Simulation summary

crystal, space group, system, method, remark, result, expt.
GeSi7C8, R3m, "neutral C vacancy, C-rich", r²SCAN, -, ΔEf 2.96 eV, -
yttrium(III) fluoride, No. 221, -, r²SCAN, -, formation energy from the elements -4.38 eV per atom, "YF3 (Pnma): formation enthalpy = -1718.4 kJ/mol, or -4.4525 eV/atom (298 K)"
AlVB3, No. 164, -, r²SCAN, -, mass density 3.83 g/cm3; energy relative to competing phases 87 meV/atom; cohesion energy 5.76 eV per atom; DOS(EF) 0.30 per eV per atom, -
(3-1-21) silicon ditelluride surface, No. 146, -, r²SCAN+rVV10, perhaps lowered by a distortion, specific surface energy 0.45 J/m², -
SnSe2, I-42d, -, r²SCAN+rVV10, -, V/N 30.7 Å^3/atom, SnSe2 (P-3m1): volume = 25.73 Å³/atom (diffraction)
Cd8Cu16Si7PoTe32, No. 111, -, HSEsol, -, formation energy from the elements -0.26 eV per atom, -
(10-14) calcite-type chromium orthoborate surface, -, slab: large, the study of adsorption in HSE06+D4 (starting from r²SCAN's structures), -, E_ads of NH3 (HSE06+D4) -1.83 eV, -
Cd2SbBr2, No. 4, -, HSE, -, computed minimum direct band gap 1.99 eV; computed Eg (with SOC) 1.71 eV, -
CdMgSr3As2Se2, No. 160, -, DD-RSH-CAM with spin-orbit coupling, -, computed minimum direct energy gap less the fundamental gap with the dielectric-dependent range-separated hybrid DD-RSH-CAM 0.03 eV, -
Mn16CoNi3Bi8, P422, -, r²SCAN, -, V/N 19.2 Å^3/atom, -
Al2TeO6, No. 136, -, r²SCAN, -, computed minimum direct band gap 3.06 eV, -
ordered HfSb0.5As0.5, No. 38, -, r²SCAN, the magnetic order is undecided, maximum on-site magnetic moment 0.06 Bohr magnetons; saturation magnetization 0.02 T; absolute spin polarisation at the Fermi level 7 %; energy of the lowest non-ferromagnetic order relative to the ferromagnetic state 1 meV per magnetic atom, -